[DFT-PBEsol] edgarbaileyite (Hg6Si2O7), (010) in-plane biaxial strain of +1%: a-axis lattice constant = 11.96 angstrom, cell length b = 7.449 angstrom, c-axis length = 6.087 angstrom, crystal density = 9.009 g/cm^3, average nearest-neighbor distance = 1.857 angstrom, shortest center-to-vertex distance in the Hg coordination polyhedron = 2.173 angstrom [measured: Hg6Si2O7 (C2/m): a = 11.755, b = 7.678, c = 5.991 Å (single crystal, single-crystal X-ray diffraction, on the paper's own axes); unstrained Hg6Si2O7 (edgarbaileyite, C2/m): density 9.13 g/cm³ (X-ray density)]